r2SCAN+rVV10 predicts that Ca1 Cl6 Sr2 [P42/mnm, tetragonal] has an average Sr Bader charge of 1.64 e, an average Ca Bader charge of 1.62 e and an average Cl Bader charge of -0.82 e.
r2SCAN+U gives Am1 Mn3 O12 Ra4 [R-3m, rhombohedral] a size of the spin moment per manganese atom with spin-orbit interaction included of 2.60 Bohr magnetons and a size of the spin moment per americium atom with spin-orbit interaction included of 4.29 Bohr magnetons.
HSE06 hybrid DFT predicts that Ba1 F6 Sn1 V1 [P1, triclinic] has a max abs(m) in V atomic spheres of 2.22 Bohr magnetons.
r2SCAN meta-GGA gives Cs1 F4 I1 [I4/mcm, tetragonal] an average Cs Bader charge of 0.95 e, an average I Bader charge of 1.90 e and an average F Bader charge of -0.71 e.
r2SCAN meta-GGA predicts that As1 Ge1 Sc4 Te2 [P2/m, monoclinic] has a shortest Sc–Ge distance of 2.70 Å, a shortest Sc–As distance of 2.73 Å and a shortest Sc–Te distance of 2.97 Å.
r2SCAN+rVV10 shifted to the HSE06 gap gives Cr1 Fr4 Te4 [I-42m, tetragonal] a calculated blueshift of the absorption onset from the bandgap of 0.05 eV, a direct absorption onset at α = 10 μm⁻¹ of 1.38 eV, an α_direct at λ = 589 nm of 0.00 per μm and a limiting efficiency of a 0.5-micrometre-thick solar cell based on the direct absorption spectrum of 25.9 %.
r2SCAN meta-GGA predicts that CaO2 [Cmcm] has an electron effective mass me* along the a direction of 0.45 m_e, an electron effective mass me* along the b direction of 1.8 m_e and an effective mass of electrons along the crystallographic c axis of 2.1 m_e.
r2SCAN meta-GGA gives In2 La1 Pb1 [P4/mmm, tetragonal] an average La Bader charge of 1.28 e, an average In Bader charge of -0.35 e and an average Pb Bader charge of -0.59 e.
HSE06 hybrid DFT gives monazite-type SrCrO4 a calculated E_gap of 4.3 eV. In experiments on it, the band gap is 2.44 eV (powder, UV-visible diffuse reflectance).
r2SCAN+U gives Co1 Cr2 O6 Ti1 [R3, rhombohedral] a mean atomic volume of 10 Å^3/atom.
r2SCAN+rVV10 gives Ba6Bi2AsS [P21/c] an As 4s PDOS per atom integrated over occupied states of 1.8, an occupied As 4s band center relative to the Fermi level of -9.82 eV, an As 4p PDOS per atom integrated over occupied states of 5.0, an occupied As 4p band center relative to the Fermi level of -1.91 eV, a S 3p PDOS per atom integrated over occupied states of 5.5 and an occupied S 3p band center relative to the Fermi level of -3.82 eV.
r2SCAN meta-GGA gives In1 Pd2 Yb2 [P4/mbm, tetragonal] a N_5d(EF) of Yb in states/(eV·Yb atom) of 0.30, a N_4f(EF) of Yb in states/(eV·Yb atom) of 1.23, a N_4d(EF) of Pd in states/(eV·Pd atom) of 0.16, a N_5s(EF) of In in states/(eV·In atom) of 0.035 and a N_5p(EF) of In in states/(eV·In atom) of 0.41.